Computed values

crystal & space group & case & method & remark & result & lab value \\
\hline
LaAuSe$_{2}$ & Pnnm, #58 & - & HSE06 & - & calculated E$_{g}$^dir 2.405 eV & - \\
chalcopyrite AgAlSe2 & I-42d & +2% uniaxial strain along [100], other dimensions held & TASK & - & calculated E$_{g}$^dir 2.728 eV & unstrained AgAlSe2 (chalcopyrite, I-42d): band gap 2.55 eV \\
Pb$_{2}$MgSnTe$_{4}$ & R-3m, #166 & - & PBE0 & - & calculated E$_{g}$^dir 1.466 eV & - \\
C$_{2}$F$_{6}$S & P2$_{1}$/m, #11 & under 2 GPa & HSE06+D3(BJ) & - & calculated E$_{g}$^dir 6.976 eV & - \\
ordered Mg$_{0.5}$Zn$_{0.25}$Cd$_{0.25}$Se & Cm, #8 & (010) plane strained biaxially by +2% & GLLB-SC & - & calculated E$_{g}$^dir 2.773 eV & - \\
ordered Zn$_{0.5}$Cd$_{0.5}$At$_{2}$ & P222$_{1}$, #17 & - & r²SCAN & - & calculated E$_{g}$^dir 2.163 eV & - \\
SrMgO$_{2}$ & P4/nmm, #129 & - & GW (G0W0@r2SCAN) & - & calculated E$_{g}$^dir 5.659 eV & - \\
CdSiP$_{2}$ & I-42d, #122 & +1.5% [100] uniaxial strain, lateral dimensions fixed & DD-PBE0 & - & calculated E$_{g}$^dir 1.897 eV & unstrained CdSiP2 (chalcopyrite, I-42d): smallest direct gap 2.75 eV (300 K, A, B, C transitions unresolved, electroreflectance) \\
HfSn$_{3}$S$_{3}$Se$_{5}$ & P3m1, #156 & under uniaxial strain of +0.5% in the [11-20] direction & HSEsol & - & calculated E$_{g}$^dir 1.481 eV & - \\
ordered Zn$_{0.8}$Hg$_{0.2}$S$_{0.2}$Te$_{0.8}$ & R3m, #160 & - & HSE06 & - & calculated E$_{g}$^dir 0.651 eV & - \\
15R-ZnS & R3m, #160 & - & HSE06 & doubtful: a label or description may not fit the structure that was computed & calculated E$_{g}$^dir 3.429 eV & ZnS (β, F-43m): band gap 3.6 eV (0 K) \\
Ac$_{2}$YTl$_{3}$Te$_{6}$ & C2/m, #12 & - & r²SCAN & - & calculated E$_{g}$^dir 1.956 eV & - \\
AgC$_{2}$N$_{3}$ & Cmcm, #63 & - & r2SCAN+D3(BJ) & - & calculated E$_{g}$^dir 3.461 eV & - \\
ordered In$_{0.2}$Ga$_{0.4}$Al$_{0.4}$As & I-4m2, #119 & under uniaxial strain of +3% in the [110] direction & HSE06 & - & calculated E$_{g}$^dir 1.268 eV; ΔE vs. the undeformed cell 5.273 meV per atom; axial stress under uniaxial loading (tensile positive) 2.414 GPa & - \\
wurtz-stannite Ag$_{2}$CdSiS$_{4}$ & - & applied [010]–[100] shear of +1.2% & optB86b-vdW & - & calculated E$_{g}$^dir 1.023 eV & unstrained Ag2CdSiS4 (Pmn21): band gap 2.56 eV (powder, diffuse reflectance) \\
rocksalt ZnO & - & under uniaxial strain of +1% in the [001] direction & r2SCAN50 & - & calculated E$_{g}$^dir 7.785 eV; ΔE vs. the undeformed cell 0.530 meV per atom; axial stress under uniaxial loading (tensile positive) 1.792 GPa & unstrained ZnO (hexagonal, P63mc): band gap 3.3 eV \\
InAlO3 & R3m & - & r²SCAN & - & calculated E$_{g}$^dir 3.133 eV & - \\
SnClI & Pnma, #62 & - & evGW0@PBEsol & - & calculated E$_{g}$^dir 3.512 eV & - \\
LaAg$_{2}$GaS$_{4}$ & I-4, #82 & - & HSE06 & - & calculated E$_{g}$^dir 2.838 eV & - \\
CaAgN & P4$_{2}$/mmc, #131 & - & r2SCANh & - & calculated E$_{g}$^dir 1.158 eV & - \\
Mg2Cd4S3Se3 & P3m1 & +2% biaxial strain in the (0001) plane & PBEsol+D3(BJ) & - & calculated E$_{g}$^dir 1.025 eV & - \\
Cs$_{2}$NaLuI$_{6}$ & Fm-3m, #225 & - & RS-DDH & - & calculated E$_{g}$^dir 5.406 eV & - \\
ordered In$_{0.25}$Al$_{0.75}$P$_{0.5}$As$_{0.5}$ & R3m, #160 & - & DD-PBE0 & - & calculated E$_{g}$^dir 2.351 eV & - \\
AlB$_{4}$N$_{5}$ & Imm2, #44 & under 12 GPa & MN15 & - & calculated E$_{g}$^dir 6.465 eV & - \\
Lu$_{2}$C$_{3}$N$_{6}$ & C2/m, #12 & - & SCAN & - & calculated E$_{g}$^dir 3.047 eV & - \\
Ga$_{2}$AlPAs$_{2}$ & Imm2, #44 & - & GW (G0W0@r2SCAN) & - & calculated E$_{g}$^dir 2.186 eV & - \\
Ga2Sc3N5 & R3m & on the lattice of Ga2Al3N5 & HSE12+SOC & - & calculated E$_{g}$^dir 4.560 eV & - \\
Ag$_{2}$ZnF$_{4}$ & I-4, #82 & - & HSE06 & - & calculated E$_{g}$^dir 3.449 eV; directionally averaged hole effective mass (harmonic mean) 5.484 mₑ; isotropic shear modulus μ (Hill approximation) 2.79 GPa; Young's modulus E in the Hill approximation 8.06 GPa; elastic stiffness coefficient c$_{11}$ 26.35 GPa; elastic stiffness coefficient c$_{12}$ 25.59 GPa & - \\
Ba$_{2}$AuBi & Fm-3m, #225 & - & PBEsol+D3(BJ) & - & calculated E$_{g}$^dir 0.642 eV & - \\
CaLiP & P6$_{3}$/mmc, #194 & - & evGW@r2SCAN & - & calculated E$_{g}$^dir 3.524 eV & - \\
ordered Mg$_{0.5}$Cd$_{0.25}$Zn$_{0.25}$O & P-4m2, #115 & under uniaxial strain of +0.5% in the [001] direction & M06-SX & - & calculated E$_{g}$^dir 3.179 eV & - \\
2H-SnS$_{2}$ & - & under uniaxial strain of +1.6% in the [11-20] direction & rev-vdW-DF2 & - & calculated E$_{g}$^dir 1.361 eV & unstrained SnS2 (CdI2 type (C6), P-3m1): smallest direct gap 2.88 eV (direct transition, optical absorption) \\